Simulation summary

Within PBEsol, Nb₂CuCS₂ (P3m1) (at 7.5 GPa) is found to have a volume of 13.7 Å3/atom.
NiGa₂S₄ (C2/m) (-4.5% uniaxial strain along [010]) was studied in OFR2, where its calculated bandgap equals 0.35 eV. Experiment gives unstrained NiGa2S4 (trigonal layered, P-3m1) an optical gap of 1.5 eV (single crystal, reflectance with Kramers-Kronig analysis).
Within SCAN+rVV10, CsPbO6I (P312) (at 10 GPa) is found to have a volume of 16.1 Å3/atom.
Na₂LiRhH₆ (P-3m1) (-1.6% biaxial strain in the (0001) plane) was studied in AM05, where its E_strain equals 1.400 meV atom⁻¹ and its average in-plane normal stress (+ tensile, − compressive) equals -1.007 GPa.
Within HISS, RuAg₃ (P-6m2) (remark: doubtful) is found to have a maximum local spin moment of 1.870 μ_B.
ordered SnS₀.₅Se₁.₅ (P-1) was studied in r²SCAN+rVV10, where its lowest zone-center optical phonon frequency (negative if imaginary) equals 61.99 cm-1.
Within PBEsol, PbNb2O6 (C2/m) (-1.5% biaxial strain in the (001) plane) is found to have an E_strain of 3.964 meV atom⁻¹ and an average in-plane normal stress (+ tensile, − compressive) of -2.877 GPa.
Bi₂Sb₄O₈Te (P-1) was studied in PBEsol (remark: without LO-TO splitting), where its highest optical phonon frequency at Γ equals 656 cm-1.
Hf₂LiGa (Fm-3m) (on the lattice of Hf2CuGa) was studied in HSE06, where its D(E) averaged from about 0.2 eV below to about 0.2 eV above EF equals 0.389 states/eV per atom and its ⟨vF⟩ equals 4.276 10⁵ m/s.
MgCd₂ZnO₄ (P3m1) was studied in PET-MAD-S 1.6 (machine-learned potential), where its C44 equals 19.09 GPa, its Poisson's ratio from the Hill-averaged bulk and shear moduli equals 0.397, its longitudinal wave velocity of the polycrystalline aggregate equals 5.141 km s⁻¹, its isotropic aggregate VS equals 2.127 km s⁻¹ and its Debye temperature ΘD from the average sound velocity equals 297.7 K.
3R-NbSe₂ (-1% uniaxial strain along [11-20]) was studied in optB88-vdW, where its lowest zone-center optical phonon frequency (negative if imaginary) equals 126.6 cm-1.
Within r2SCAN, Ag2CdGeSe2Te2 (Fmm2) is found to have a volume of 29.3 Å3/atom.
Within HSE06, kesterite Cu₂ZnGeS₄ (I-4) (+3% biaxial strain in the (100) plane) (remark: without LO-TO splitting) is found to have a highest optical phonon frequency at Γ of 371 cm-1.
CuGaC₄N₄ (P-43m) (-0.75% uniaxial strain along [111]) was studied in PBEsol+DMFT, where its maximum dynamically screened moment of a d shell in the paramagnetic state equals 0.006 μ_B and its maximum equal-time d-shell moment equals 0.353 μ_B.
Within r2SCAN, YSc₅AlN₇ (R3m) (-3% uniaxial strain along [1-100]) is found to have a volume of 11.2 Å3/atom.
Within PBEsol, Ba₂NI (R-3m) is found to have a bulk modulus B0 of 40 GPa.
CdSn (Pm-3m) (on the lattice of InSn) was studied in r2SCAN, where its average nearest-neighbour interatomic distance equals 3.274 Å and its ⟨d⟩ from the Cd site to its 8 NNs equals 3.274 Å.
Within PBEsol, SrCaAg2Au2Si4 (C222) (on the lattice of SrCaAg2Cu2Si4) is found to have a D(E) averaged from about 0.2 eV below to about 0.2 eV above EF of 0.261 states/eV per atom.
CuInTe2 (I-42d) (-0.5% biaxial strain in the (110) plane) was studied in r2SCAN, where its lowest zone-center optical phonon frequency (negative if imaginary) equals 50.75 cm-1.
CaMgAgAuCd (C222₁) (on the lattice of CaMgAgAuZn) was studied in r²SCAN+SOC, where its D(E) averaged from about 0.2 eV below to about 0.2 eV above EF equals 0.448 states/eV per atom.
Within r2SCAN, LaY₂In (Pmm2) is found to have a Poisson's ratio from the Hill-averaged bulk and shear moduli of 0.283, a longitudinal wave velocity of the polycrystalline aggregate of 3.531 km s⁻¹, an isotropic aggregate VS of 1.942 km s⁻¹ and a Debye temperature ΘD from the average sound velocity of 205.1 K.
Within r2SCAN, Ti3TaGa2C2 (P3m1) is found to have a D(E) averaged from about 0.2 eV below to about 0.2 eV above EF of 0.360 states/eV per atom.
Within r2SCAN, SrAlSiN₃ (P2₁) is found to have a mean high-frequency relative permittivity of 4.562 and a directionally averaged long-wavelength refractive index of 2.136.
VNb2Mn3 (P4/mmm) (on the lattice of TaNb2Mn3) was studied in HSE06, where its calculated bandgap equals 0.00 eV.
CuAuIn₂Te₄ (I-4) was studied in PBEsol, where its isotropic aggregate VS equals 1.649 km s⁻¹ and its Debye temperature ΘD from the average sound velocity equals 175.4 K.
trigonal BaSi₂ (P-3m1) (at 2 GPa) was studied in PBEsol, where its C33 equals 88.23 GPa, its C44 equals 60.31 GPa, its Poisson's ratio from the Hill-averaged bulk and shear moduli equals 0.233, its longitudinal wave velocity of the polycrystalline aggregate equals 5.253 km s⁻¹, its isotropic aggregate VS equals 3.099 km s⁻¹ and its Debye temperature ΘD from the average sound velocity equals 356.2 K. As measured, BaSi2 (Pnma) at ambient pressure has a longitudinal speed of sound of 4.1 km/s (measured sound velocity) and a Debye temperature of 260 K.
Within PBEsol, ordered CaAs₀.₂₅P₂.₇₅ (P1) (+2% biaxial strain in the (100) plane) (remark: without LO-TO splitting) is found to have a highest optical phonon frequency at Γ of 452 cm-1.
Within r2SCAN, SbFeO₃ (Pm) (remark: not the ground state; without LO-TO splitting) is found to have a highest optical phonon frequency at Γ of 656 cm-1.
CaAu2Sn2 (I4/mmm) was studied in PBEsol+D3(BJ), where its D(E) averaged from about 0.2 eV below to about 0.2 eV above EF equals 0.322 states/eV per atom.
Within PBEsol, IrRh₅Si₄ (C2/m) is found to have a bulk modulus B0 of 235 GPa.
KMnSe₂ (I-4m2) was studied in HSE06 (remark: doubtful: it relaxed to a cell whose proportions differ from the given one's by over 8%), where its volume equals 27.5 Å3/atom.
MnFePt₂Ni₈ (C2/m) was studied in HISS, where its D(E) averaged from about 0.4 eV below to about 0.4 eV above EF equals 0.230 states/eV per atom, its DOS spin polarization near EF equals -16.34 % and its maximum local spin moment equals 4.380 μ_B.